Computed values

Calculations on monoclinic Gd$_{2}$Si$_{2}$O$_{7}$ (C2/m) (temperature: 300) with r²SCAN (remark: without scattering by spins) yield a κ$_{L}$ along the highest-κ direction at 300 K (r2SCAN, BTE) of 8.07 W m⁻¹ K⁻¹, an average lattice thermal conductivity κ$_{L}$ at 300 K without isotope scattering (Boltzmann transport equation, r2SCAN) of 6.19 W m⁻¹ K⁻¹, an a-axis lattice thermal conductivity at 300 K (r2SCAN, phonon BTE) of 8.05 W m⁻¹ K⁻¹, a lattice thermal cond. κ$_{latt}$ ∥ b (T = 300 K, r2SCAN, Boltzmann eq.) of 4.43 W m⁻¹ K⁻¹ and a κ$_{ph}$ ∥ c (300 K, BTE, r2SCAN) of 5.97 W m⁻¹ K⁻¹.
With r²SCAN+rVV10, we obtain for rhombohedral Bi$_{3}$PbIn$_{3}$Ni$_{7}$Zr$_{6}$Th (R3) (temperature: 300) a κ$_{L}$ along the highest-κ direction at 300 K (r2SCAN, BTE) of 5.72 W m⁻¹ K⁻¹, an average lattice thermal conductivity κ$_{L}$ at 300 K without isotope scattering (Boltzmann transport equation, r2SCAN) of 5.66 W m⁻¹ K⁻¹, a Γ$_{4ph}$/Γ$_{total}$ of heat-carrying phonons at 300 K (r2SCAN, BTE) of 2.2 %, a Λ$_{50}$ at 300 K (phonon BTE, r2SCAN) of 91.7 nm, an a-axis lattice thermal conductivity at 300 K (r2SCAN, phonon BTE) of 5.57 W m⁻¹ K⁻¹ and a lattice thermal cond. κ$_{latt}$ ∥ b (T = 300 K, r2SCAN, Boltzmann eq.) of 5.57 W m⁻¹ K⁻¹.
Calculations on triclinic Mg$_{8}$AgLu$_{2}$LiS$_{12}$ (P1) with r²SCAN yield a κ$_{L}$ along the highest-κ direction at 300 K (r2SCAN, BTE) of 1.45 W m⁻¹ K⁻¹.
Calculations on rhombohedral RhScO$_{3}$ (R3c) (temperature: 300, grain: 2) with r²SCAN yield a κ$_{L}$ along the highest-κ direction at 300 K (r2SCAN, BTE) of 29.59 W m⁻¹ K⁻¹, an average lattice thermal conductivity κ$_{L}$ at 300 K without isotope scattering (Boltzmann transport equation, r2SCAN) of 25.15 W m⁻¹ K⁻¹, a Γ$_{4ph}$/Γ$_{total}$ of heat-carrying phonons at 300 K (r2SCAN, BTE) of 2.6 %, a Λ$_{50}$ at 300 K (phonon BTE, r2SCAN) of 65.4 nm, an a-axis lattice thermal conductivity at 300 K (r2SCAN, phonon BTE) of 22.92 W m⁻¹ K⁻¹ and a lattice thermal cond. κ$_{latt}$ ∥ b (T = 300 K, r2SCAN, Boltzmann eq.) of 22.92 W m⁻¹ K⁻¹.
Calculations on cubic SnSe$_{2}$ (Fd$\bar{3}$m) (temperature: 300) with r²SCAN yield a κ$_{L}$ along the highest-κ direction at 300 K (r2SCAN, BTE) of 3.68 W m⁻¹ K⁻¹, an average lattice thermal conductivity κ$_{L}$ at 300 K without isotope scattering (Boltzmann transport equation, r2SCAN) of 3.75 W m⁻¹ K⁻¹, a Γ$_{4ph}$/Γ$_{total}$ of heat-carrying phonons at 300 K (r2SCAN, BTE) of 4.0 %, a Λ$_{50}$ at 300 K (phonon BTE, r2SCAN) of 63.4 nm, an a-axis lattice thermal conductivity at 300 K (r2SCAN, phonon BTE) of 3.68 W m⁻¹ K⁻¹ and a lattice thermal cond. κ$_{latt}$ ∥ b (T = 300 K, r2SCAN, Boltzmann eq.) of 3.68 W m⁻¹ K⁻¹. As measured, SnSe2 (P-3m1) has a thermal conductivity of 6.9 W/(m K) (single crystal, in the basal plane, 300 K, laser flash).
Calculations on rhombohedral ZnCdTeS (R3m) (temperature: 300) with r²SCAN yield a κ$_{L}$ along the highest-κ direction at 300 K (r2SCAN, BTE) of 11.33 W m⁻¹ K⁻¹, an average lattice thermal conductivity κ$_{L}$ at 300 K without isotope scattering (Boltzmann transport equation, r2SCAN) of 10.70 W m⁻¹ K⁻¹, a Γ$_{4ph}$/Γ$_{total}$ of heat-carrying phonons at 300 K (r2SCAN, BTE) of 21.9 %, a Λ$_{50}$ at 300 K (phonon BTE, r2SCAN) of 147.6 nm, an a-axis lattice thermal conductivity at 300 K (r2SCAN, phonon BTE) of 11.33 W m⁻¹ K⁻¹ and a lattice thermal cond. κ$_{latt}$ ∥ b (T = 300 K, r2SCAN, Boltzmann eq.) of 11.33 W m⁻¹ K⁻¹.
Calculations on γ-Mg$_{2}$GeO$_{4}$ (temperature: 300) with r²SCAN yield a κ$_{L}$ along the highest-κ direction at 300 K (r2SCAN, BTE) of 34.52 W m⁻¹ K⁻¹, an average lattice thermal conductivity κ$_{L}$ at 300 K without isotope scattering (Boltzmann transport equation, r2SCAN) of 36.04 W m⁻¹ K⁻¹, a Γ$_{4ph}$/Γ$_{total}$ of heat-carrying phonons at 300 K (r2SCAN, BTE) of 2.4 %, a Λ$_{50}$ at 300 K (phonon BTE, r2SCAN) of 119.9 nm, an a-axis lattice thermal conductivity at 300 K (r2SCAN, phonon BTE) of 34.52 W m⁻¹ K⁻¹ and a lattice thermal cond. κ$_{latt}$ ∥ b (T = 300 K, r2SCAN, Boltzmann eq.) of 34.52 W m⁻¹ K⁻¹.
Calculations on Be2GeSiN4 (I-4) (temperature: 300) with r²SCAN yield a κ$_{L}$ along the highest-κ direction at 300 K (r2SCAN, BTE) of 110.43 W m⁻¹ K⁻¹, an average lattice thermal conductivity κ$_{L}$ at 300 K without isotope scattering (Boltzmann transport equation, r2SCAN) of 112.30 W m⁻¹ K⁻¹, a Γ$_{4ph}$/Γ$_{total}$ of heat-carrying phonons at 300 K (r2SCAN, BTE) of 1.3 %, a Λ$_{50}$ at 300 K (phonon BTE, r2SCAN) of 249.5 nm, an a-axis lattice thermal conductivity at 300 K (r2SCAN, phonon BTE) of 89.50 W m⁻¹ K⁻¹ and a lattice thermal cond. κ$_{latt}$ ∥ b (T = 300 K, r2SCAN, Boltzmann eq.) of 89.50 W m⁻¹ K⁻¹.
Calculations on orthorhombic Ni$_{3}$MgO$_{6}$ (Cmmm) (temperature: 300) with r²SCAN yield a κ$_{L}$ along the highest-κ direction at 300 K (r2SCAN, BTE) of 40.74 W m⁻¹ K⁻¹, an average lattice thermal conductivity κ$_{L}$ at 300 K without isotope scattering (Boltzmann transport equation, r2SCAN) of 35.34 W m⁻¹ K⁻¹, a Γ$_{4ph}$/Γ$_{total}$ of heat-carrying phonons at 300 K (r2SCAN, BTE) of 8.4 %, a Λ$_{50}$ at 300 K (phonon BTE, r2SCAN) of 98.5 nm, an a-axis lattice thermal conductivity at 300 K (r2SCAN, phonon BTE) of 35.13 W m⁻¹ K⁻¹ and a lattice thermal cond. κ$_{latt}$ ∥ b (T = 300 K, r2SCAN, Boltzmann eq.) of 25.86 W m⁻¹ K⁻¹.
With r²SCAN+rVV10, we obtain for trigonal Sn$_{2}$Al$_{7}$GeSiSb$_{7}$ (P3m1) (temperature: 300) a κ$_{L}$ along the highest-κ direction at 300 K (r2SCAN, BTE) of 40.24 W m⁻¹ K⁻¹, an average lattice thermal conductivity κ$_{L}$ at 300 K without isotope scattering (Boltzmann transport equation, r2SCAN) of 37.97 W m⁻¹ K⁻¹, a Γ$_{4ph}$/Γ$_{total}$ of heat-carrying phonons at 300 K (r2SCAN, BTE) of 16.3 %, a Λ$_{50}$ at 300 K (phonon BTE, r2SCAN) of 531.3 nm, an a-axis lattice thermal conductivity at 300 K (r2SCAN, phonon BTE) of 40.24 W m⁻¹ K⁻¹ and a lattice thermal cond. κ$_{latt}$ ∥ b (T = 300 K, r2SCAN, Boltzmann eq.) of 40.24 W m⁻¹ K⁻¹.
Calculations on tetragonal MnLaSbO (P4/nmm) (temperature: 300) with r²SCAN (remark: without scattering by spins) yield a κ$_{L}$ along the highest-κ direction at 300 K (r2SCAN, BTE) of 7.59 W m⁻¹ K⁻¹, an average lattice thermal conductivity κ$_{L}$ at 300 K without isotope scattering (Boltzmann transport equation, r2SCAN) of 6.26 W m⁻¹ K⁻¹, an a-axis lattice thermal conductivity at 300 K (r2SCAN, phonon BTE) of 7.59 W m⁻¹ K⁻¹, a lattice thermal cond. κ$_{latt}$ ∥ b (T = 300 K, r2SCAN, Boltzmann eq.) of 7.59 W m⁻¹ K⁻¹ and a κ$_{ph}$ ∥ c (300 K, BTE, r2SCAN) of 3.56 W m⁻¹ K⁻¹.
Calculations on Tl2AgGa3Al4S12 (P21) (temperature: 300) with r²SCAN yield a κ$_{L}$ along the highest-κ direction at 300 K (r2SCAN, BTE) of 0.57 W m⁻¹ K⁻¹, an average lattice thermal conductivity κ$_{L}$ at 300 K without isotope scattering (Boltzmann transport equation, r2SCAN) of 0.44 W m⁻¹ K⁻¹, a Γ$_{4ph}$/Γ$_{total}$ of heat-carrying phonons at 300 K (r2SCAN, BTE) of 18.8 %, a Λ$_{50}$ at 300 K (phonon BTE, r2SCAN) of 1.5 nm, an a-axis lattice thermal conductivity at 300 K (r2SCAN, phonon BTE) of 0.39 W m⁻¹ K⁻¹ and a lattice thermal cond. κ$_{latt}$ ∥ b (T = 300 K, r2SCAN, Boltzmann eq.) of 0.57 W m⁻¹ K⁻¹.
With r²SCAN, we obtain for monoclinic WO$_{3}$ (C2) (temperature: 300) a κ$_{L}$ along the highest-κ direction at 300 K (r2SCAN, BTE) of 6.63 W m⁻¹ K⁻¹, an average lattice thermal conductivity κ$_{L}$ at 300 K without isotope scattering (Boltzmann transport equation, r2SCAN) of 3.24 W m⁻¹ K⁻¹, a Γ$_{4ph}$/Γ$_{total}$ of heat-carrying phonons at 300 K (r2SCAN, BTE) of 10.7 %, a Λ$_{50}$ at 300 K (phonon BTE, r2SCAN) of 6.2 nm, an a-axis lattice thermal conductivity at 300 K (r2SCAN, phonon BTE) of 1.58 W m⁻¹ K⁻¹ and a lattice thermal cond. κ$_{latt}$ ∥ b (T = 300 K, r2SCAN, Boltzmann eq.) of 6.63 W m⁻¹ K⁻¹.
With r²SCAN, we obtain for trigonal Sr$_{2}$Cs$_{2}$SbAsO$_{6}$ (P3) a κ$_{L}$ along the highest-κ direction at 300 K (r2SCAN, BTE) of 1.69 W m⁻¹ K⁻¹.
With r²SCAN+rVV10, we obtain for orthorhombic Au$_{2}$PdSiSe$_{4}$ (Ibam) (temperature: 300) a κ$_{L}$ along the highest-κ direction at 300 K (r2SCAN, BTE) of 2.92 W m⁻¹ K⁻¹, an average lattice thermal conductivity κ$_{L}$ at 300 K without isotope scattering (Boltzmann transport equation, r2SCAN) of 2.18 W m⁻¹ K⁻¹, a Γ$_{4ph}$/Γ$_{total}$ of heat-carrying phonons at 300 K (r2SCAN, BTE) of 19.1 %, a Λ$_{50}$ at 300 K (phonon BTE, r2SCAN) of 24.7 nm, an a-axis lattice thermal conductivity at 300 K (r2SCAN, phonon BTE) of 0.78 W m⁻¹ K⁻¹ and a lattice thermal cond. κ$_{latt}$ ∥ b (T = 300 K, r2SCAN, Boltzmann eq.) of 2.65 W m⁻¹ K⁻¹.
Calculations on rhombohedral YTlTe$_{2}$ (R$\bar{3}$m) (temperature: 300) with r²SCAN yield a κ$_{L}$ along the highest-κ direction at 300 K (r2SCAN, BTE) of 1.13 W m⁻¹ K⁻¹, an average lattice thermal conductivity κ$_{L}$ at 300 K without isotope scattering (Boltzmann transport equation, r2SCAN) of 1.05 W m⁻¹ K⁻¹, a Γ$_{4ph}$/Γ$_{total}$ of heat-carrying phonons at 300 K (r2SCAN, BTE) of 19.6 %, a Λ$_{50}$ at 300 K (phonon BTE, r2SCAN) of 11.3 nm, an a-axis lattice thermal conductivity at 300 K (r2SCAN, phonon BTE) of 1.13 W m⁻¹ K⁻¹ and a lattice thermal cond. κ$_{latt}$ ∥ b (T = 300 K, r2SCAN, Boltzmann eq.) of 1.13 W m⁻¹ K⁻¹.